DFT results

When a (100)-oriented PbO₂ surface (space group Pnnm) (12.5 Å film) is calculated with HSEsol+SOC, the calculated energy band gap is 0.87 eV. As measured, bulk PbO2 (β, P42/mnm) has an optical gap of 1.7 eV.
When a (001)-oriented CsAu₂F₇ surface (space group C2/c) (12.6 Å film) is calculated with HSE06 hybrid DFT, the calculated energy band gap is 4.14 eV.
We ran rMS-RPBEl on a (100)-oriented Sr₅SSe₄ surface (space group I4/mmm) (6.5 Å film) and found that its calculated energy band gap is 1.59 eV.
When Co3NiGe8 (space group C2) is calculated with BEEF-vdW, the calculated energy band gap is 0.00 eV.
We ran HISS on a (110)-oriented WCrB₂ surface (space group I4₁md) (5.3 Å film) and found that its calculated energy band gap is 0.00 eV.
When CaPdSeO₆ (space group P312) is calculated with PBEsol+DMFT, the calculated energy band gap is 2.92 eV.
When the (100) surface of Zn2NBr (space group Pna21) (9.3 Å film) is calculated with HSE06 hybrid DFT, the calculated energy band gap is 2.83 eV. As measured, bulk Zn2NBr (Pna21) has a band gap of 3.28 eV.
We ran HSE06 hybrid DFT on TlO₄Br (space group Pnma) and found that its calculated energy band gap is 4.51 eV.
We ran HSE06 hybrid DFT on a (112̄0)-oriented HgZn₃S₄ surface (space group P3m1) (7.7 Å film) and found that its calculated energy band gap is 2.88 eV.
When a (110)-oriented La₈Ag₂Al surface (space group C2/m) (9.8 Å film) is calculated with HSE06 hybrid DFT, the calculated energy band gap is 0.00 eV.
When a (112̄0)-oriented CdInSbSe surface (space group R3m) (9.0 Å film) is calculated with HSEsol, the calculated energy band gap is 1.67 eV.
We ran r2SCAN-L on PdNb₂Te₄Se₂ (space group Cm) and found that its calculated energy band gap is 0.00 eV.
We ran HSE06 hybrid DFT on a (101)-oriented NiAu₄Cu₅ surface (space group P4/mmm) (11.0 Å film) and found that its calculated energy band gap is 0.00 eV.
We ran r2SCAN+SOC on a (100)-oriented BaSr₂Zn₄ surface (space group Immm) (8.8 Å film) and found that its calculated energy band gap is 0.00 eV.
We ran DFT (PBEsol) on Ti₅ZnSb₂ (space group I4/mcm) and found that its calculated energy band gap is 0.00 eV.
When a (001) slab of NbV₆Mo₂ (about 9 Å thick (on the ordered crystal's own axes), with Ta for the outermost V) is calculated with DFT (PBEsol), the calculated energy band gap is 0.00 eV.
When a (100)-oriented SrZn₂Ge₂ surface (space group P4/nmm) (4.3 Å film) is calculated with HSE06 hybrid DFT, the calculated energy band gap is 0.00 eV. Experiment gives bulk SrZn2Ge2 (I4/mmm) a band gap of 0 eV (metallic, no gap).
When Li₂V₂Os₂SnPb (space group P4̄m2) is calculated with DFT (PBEsol) (remark: doubtful: the gap is so narrow that the bands may be crossed or inverted), the calculated energy band gap is 0.05 eV.
We ran HISS+SOC on a (112̄0)-oriented BaCu₂In surface (space group R3̄m) (4.5 Å film) and found that its calculated energy band gap is 0.00 eV.
We ran r2SCAN meta-GGA on a (110)-oriented Ti₃Mo surface (space group Imma) (9.0 Å film) and found that its calculated energy band gap is 0.00 eV.
When a (112̄0)-oriented Ge₂SeTe surface (space group R3m) (6.1 Å film) is calculated with HSE06 hybrid DFT, the calculated energy band gap is 1.12 eV.
When AlGa₇C₆ (space group Pm) is calculated with HSE06 hybrid DFT, the calculated energy band gap is 1.31 eV.
When the (110) surface of Nb5W3 (space group P4/mmm) (11.4 Å film) is calculated with rev-vdW-DF2, the calculated energy band gap is 0.00 eV.
When a (110)-oriented FeCo₂Pt surface (space group P4mm) (3.7 Å film) is calculated with HSEsol, the calculated energy band gap is 0.00 eV.